First-principles data

formula	space group	observed	method	remark	bulk modulus B_0 [GPa]
SnGe4Si	Cm	-	SevenNet-l3i5 (machine-learned potential)	-	65
VRh₄Pt₄ intermetallic	I4/mmm	-	PET-OMat-S (machine-learned potential)	-	246
Sc₃CP	Cmcm	-	PBEsol	-	116
A-type lanthanum sesquioxide	-	bulk modulus = 102 GPa (powder, high-pressure X-ray diffraction)	r2SCAN	-	122
Co₃Ni₂ intermetallic	R3̄m	-	MACE-MPA-0 (machine-learned potential)	-	205
In2Si2O7	C2/m	-	MACE-MPA-0 (machine-learned potential)	-	143
PbCd₂HgSe₄ (lead cadmium mercury selenide)	I4̄2m	-	SOGGA	-	47
SrYAu₂Zn₂ intermetallic	P3̄m1	-	PET-OMAD-S (machine-learned potential)	-	60
CaRuC (calcium ruthenium carbide)	P4/nmm	-	PBEsol	doubtful	58
WTa₂Ru₅ intermetallic	Fmm2	-	PET-OMat-S (machine-learned potential)	-	261
FeMn₂Pd₂Ni₃ intermetallic	P2/m	-	PBEsol	not the ground state	180
V₄Cr₃ intermetallic	Cm	-	PBEsol	-	231